Calculated properties

| Compound | Symmetry | System | Theory | Remark | Result | measured |
|---|---|---|---|---|---|---|
| Ca(OH)Cl | P6₃mc | - | r²SCAN | - | mean atomic volume 16 Å³ per atom | - |
| ScTi3B5O | Cmcm | - | r²SCAN | - | ΔH_f -1.5 eV atom⁻¹ | - |
| SmAsTe | Pnma | - | r²SCAN+rVV10 | - | ΔH_f -1.4 eV atom⁻¹ | - |
| Na4CuO4 | C2/m | - | r²SCAN | - | density ρ 3.13 g/cc; cohesive energy of the solid 3.38 eV atom⁻¹ | - |
| MnNiGa₃ | P3m1 | transition: Curie | PBE linear response | - | paramagnetic Curie temperature θ_p from linear-response theory 653 K | - |
| Ba₂NdBiO₆ | P2₁/c | - | r²SCAN | - | density ρ 7.19 g/cc; energy relative to the most stable decomposition products -70 meV per atom | - |
| Ti₅Al₁₁ | I4̄m2 | - | the RPA on formation and cohesion (on PBEsol's orbitals) | from hcp Ti | E_f (RPA) -0.41 eV atom⁻¹ | - |
| LiSi₂BO₆ | C2/c | - | r²SCAN+rVV10 | - | density ρ 2.59 g/cc; energy relative to the most stable decomposition products 19 meV per atom; cohesive energy of the solid 6.33 eV atom⁻¹ | - |
| MgAl₂S₄ | I4̄ | - | DD-RSH-CAM | - | calculated DD-RSH-CAM minimum direct gap minus fundamental gap 0.09 eV | - |
| RbLi₂ScF₆ | R3m | - | HSE06 | - | calculated E_g 9.0 eV | - |
| EuFe₂As₂ | I4/mmm | - | r²SCAN | - | modulus of rigidity (G) 34 GPa; Young's modulus (Y) 86 GPa | - |
| Sm3Ir4Ga4 | Immm | - | PBE | - | mean atomic volume 19 Å³ per atom | - |
| BiBr₃ | P6₃/m | - | r²SCAN+D4 | - | magnetic moment per atom 0.0 μ_B/atom | - |
| KHBPO₅ | P1 | - | r²SCAN | - | ΔH_f -2.3 eV atom⁻¹ | - |
| LiCd13Ti6Cl38 | R-3 | - | r²SCAN | the magnetic order is undecided | largest site-resolved magnetic moment 1.57 μB; magnetisation μ_0M 0.10 T; absolute value of the spin polarization at E_F 91 % | - |
| Ni₂Fe(CN)₆ | P3̄1m | - | r²SCAN+rVV10 | - | mean atomic volume 12 Å³ per atom | - |
| FeVF₆ | P4/mmm | - | r²SCAN linear response, Monte Carlo | - | Néel point calculated by the linear-response method 280 K | - |
| SrGaSiH | P63mc | - | r²SCAN | - | mean atomic volume 19 Å³ per atom | SrGaSiH (P3m1): volume = 19.00 Å³/atom (diffraction) |
| Rb₂CuP | Cmcm | gap: HSE06, wavelength: 589, thickness: 500 | an independent-particle absorption spectrum (r²SCAN+rVV10, shifted to HSE06's gap) | - | calculated energy of the absorption threshold above the fundamental gap 0.51 eV; polarization-dependent absorption edge shift 0.50 eV; optical absorption coefficient α at 589 nm 0.61 per μm; maximum theoretical power conversion efficiency (PCE) of a solar absorber layer 500 nm thick 16.8 %; refractive index at a wavelength of 589 nm 2.77; refractive-index anisotropy at 589 nm 0.571 | - |
| PaHfN₂ | R3̄m | - | r²SCAN | - | mean atomic volume 13 Å³ per atom | - |
| Rb₂MnCoH₆ | I4/mmm | - | r²SCAN | - | largest site-resolved magnetic moment 3.64 μB; magnetisation μ_0M 0.00 T; absolute value of the spin polarization at E_F 0.0 %; energy gain of the FM state over the most stable alternative spin configuration -9 meV per magnetic atom | - |
| Cu₃BI₆ | P1 | - | HSE06+D3 | - | magnetic moment per atom 0.0 μ_B/atom | - |
| CuGaBr₄ | I4̄ | - | PBE | - | mean atomic volume 34 Å³ per atom | - |
| LiCo₂F₆ | P4₂/mnm | - | r²SCAN | the magnetic order is undecided | magnetic moment per atom 0.8 μ_B/atom | - |
| PbSbO2Cl | Cmcm | - | r²SCAN+U | - | ΔH_f -1.5 eV atom⁻¹ | - |
| CsRbO | P4/nmm | - | r²SCAN+rVV10 | - | density ρ 4.97 g/cc; energy relative to the most stable decomposition products 21 meV per atom; cohesive energy of the solid 2.62 eV atom⁻¹ | - |
| Cu2Cr2O7Cl2 | C2 | - | a learned potential | - | energy of the lowest competing structure from a structure search relative to this crystal (both relaxed with an MLIP only) -11 meV per atom | - |
| Ni2Be12C3 | I4/mmm | - | r²SCAN | - | bulk modulus B_0 183 GPa | - |
| FrRbI₂ | R3̄m | - | r²SCAN+rVV10 | - | mean atomic volume 54 Å³ per atom | - |
| Ag₂ScAlSe₄ | I4̄ | - | HSE06 | - | calculated E_g 2.8 eV | - |
| Ta₂W₃N₄ | P6₃/mmc | non-spin-polarized | r²SCAN | - | mean atomic volume 11 Å³ per atom | - |
| Li₂WTcO₆ | R3 | - | r²SCAN | - | density ρ 6.44 g/cc; cohesive energy of the solid 5.60 eV atom⁻¹ | - |